InGaO3 in Cm, +2% uniaxial strain along [001]
functional: PBEsol
a: 12.02 Å
unit-cell parameter b: 3.170 Å
cell length c: 6.536 Å
crystal density: 6.466 g/cm^3
⟨dNN⟩: 1.958 Å
shortest Ga nearest-neighbour distance: 1.869 Å

ordered MoS1.5Se0.5, 2D sheet, +2% biaxial strain in its plane
functional: SCAN
remark: doubtful
electron affinity (EA): 4.82 eV

Ba2C in R-3m, on the lattice of Ba2N
functional: r2SCAN+D3(BJ)
⟨dNN⟩: 2.780 Å
mean distance d_avg of the 6 nearest atoms from the C site: 2.780 Å

rutile HfO2 in P42/mnm
functional: mBJ
calculated band-gap energy: 5.60 eV
measured: HfO2 (monoclinic, P21/c): band gap = 5.8 eV

KCoMnAs2 in I-4m2
functional: PET-OMat-S (machine-learned potential)
ΔEf: -0.38 eV/atom

brookite (TiO2), -1% uniaxial strain along [001]
functional: PBE
a: 5.191 Å
unit-cell parameter b: 9.299 Å
cell length c: 5.451 Å
crystal density: 4.032 g/cm^3
⟨dNN⟩: 1.889 Å
shortest O nearest-neighbour distance: 1.867 Å
measured: TiO2 (Pbca): a = 5.145, b = 9.184, c = 5.447 Å (diffraction, on the paper's own axes); unstrained TiO2 (brookite, Pbca): density = 4.1 g/cm³ (mineral specific gravity)

PrBiS2Cl2 in P4mm
functional: PBEsol+D3
total magnetic moment per atom: 0.33 Bohr magnetons per atom

Al3PAsSb in Cm, +4.5% biaxial strain in the (001) plane
functional: PBEsol
remark: doubtful
εs: 13.1

Mn6AlSn in P-6m2
functional: PET-OMat-S (machine-learned potential)
remark: not the ground state
minimum optical phonon frequency ω_min at the Γ point (imaginary modes negative): 111.9 cm⁻¹

Pt2O in P-3m1
functional: LDA
atomic volume: 12.6 Å^3/atom

YNbO4 in P-4m2
functional: PBEsol
minimum optical phonon frequency ω_min at the Γ point (imaginary modes negative): -191.7 cm⁻¹
direction-averaged optical dielectric constant: 6.692
static refractive index n(0) averaged over directions: 2.587
Δn (ne − no): -0.392

ordered NbAs0.5P0.5 in P-6m2
functional: PBEsol
ΔEf: -0.92 eV/atom

TaSbO5 in I4mm
functional: PW91
ΔEf: -1.76 eV/atom

BaSb2 in P6/mmm
functional: r2SCAN
crystal density: 5.753 g/cm^3
⟨dNN⟩: 3.261 Å
a: 5.170 Å
cell length c: 4.748 Å
mean distance d_avg of the 3 nearest atoms from the Sb site: 2.985 Å

InHgO in P4/mmm
functional: SevenNet-l3i5 (machine-learned potential)
remark: doubtful: it relaxed to a cell whose proportions differ from the given one's by over 8%
minimum optical phonon frequency ω_min at the Γ point (imaginary modes negative): -47.54 cm⁻¹

Cu2TlInSe4 in I-4
functional: PBE
a: 5.910 Å
cell length c: 11.93 Å
crystal density: 6.075 g/cm^3
⟨dNN⟩: 2.508 Å
shortest Cu nearest-neighbour distance: 2.442 Å
longest Cu–X distance (X = first-shell neighbor): 2.449 Å

SrBaTi2O6 in Amm2
functional: PBE
calculated band-gap energy: 2.15 eV
measured: SrBaTi2O6 (alloy, Pm-3m): band gap = 3.46 eV (film, optical absorption edge)

La3AlO6 in R32
functional: SevenNet-l3i5 (machine-learned potential)
bulk elastic modulus: 112 GPa

Cs3Tl2Cl5 in P4/mmm
functional: HSE06@PBE
calculated band-gap energy: 4.59 eV

LaScNb2O8 in C2, on the lattice of LaYNb2O8
functional: PBEsol
conduction-band effective mass: 1.46 m_0

Sn6C5Ge in R3
functional: PET-MAD-S 1.6 (machine-learned potential)
ΔEf: 0.75 eV/atom

zinc-blende ZnSe in F-43m
functional: PBE
atomic volume: 24.3 Å^3/atom
measured: volume = 22.55 Å³/atom (diffraction)

HfSiC2 in P3m1
functional: PET-OMat-S (machine-learned potential)
shear modulus (VRH average): 48.03 GPa
Young's modulus (Voigt–Reuss–Hill average): 131.1 GPa
stiffness matrix element C11: 282.1 GPa
stiffness matrix element C12: 88.90 GPa
stiffness matrix element C13: 99.82 GPa
stiffness matrix element C33: 320.0 GPa

KMnH3 in Pm-3m
functional: PBEsol
remark: doubtful
hole conductivity effective mass (directional harmonic mean): 0.715 m_0